DFT-HSE06 run on rhombohedral TiCdO3 (remark: without LO-TO splitting) finished: ω_max(Γ) = 704 cm-1; vs experiment: highest zone-centre phonon = 694 cm⁻¹ (powder, Raman spectroscopy)
r²SCANh run on TiMg3BaN4 [Cm] (remark: without LO-TO splitting) finished: ω_max(Γ) = 767 cm-1
r²SCAN+rVV10 run on Hg3GeI2 [Cmce] (remark: without LO-TO splitting) finished: ω_max(Γ) = 257 cm-1
r²SCAN+U run on Mg3Na5Sb2O10 [P1] (remark: without LO-TO splitting) finished: ω_max(Γ) = 642 cm-1
DFT-HSE06 run on Ruddlesden-Popper PbBa2O4 (remark: without LO-TO splitting) finished: ω_max(Γ) = 560 cm-1
r²SCAN+rVV10 run on CaSrF4 [Cmc2_1] (remark: without LO-TO splitting) finished: ω_max(Γ) = 465 cm-1
r²SCANh run on alpha-NbO2 [I41/a] (remark: without LO-TO splitting) finished: ω_max(Γ) = 819 cm-1
r²SCAN+U run on Li4Ni3Ti5O16 [Cm] (remark: without LO-TO splitting) finished: ω_max(Γ) = 787 cm-1
DFT-HSE06 run on Li2O [Fm-3m] (remark: without LO-TO splitting) finished: ω_max(Γ) = 542 cm-1; vs experiment: highest zone-centre phonon = 520 cm⁻¹ (antifluorite, powder, Raman spectroscopy)
HSEsol run on Zn2Si2AsP3 [C2] (remark: without LO-TO splitting) finished: ω_max(Γ) = 504 cm-1
DFT-r2SCAN run on kesterite-type ZnAg2GeS4 (remark: without LO-TO splitting) finished: ω_max(Γ) = 373 cm-1
DFT-HSE06 run on monoclinic VInO4 [C2/m] (remark: without LO-TO splitting) finished: ω_max(Γ) = 1005 cm-1; vs experiment: VInO4 (Cmcm): highest zone-centre phonon = 918 cm⁻¹ (Raman)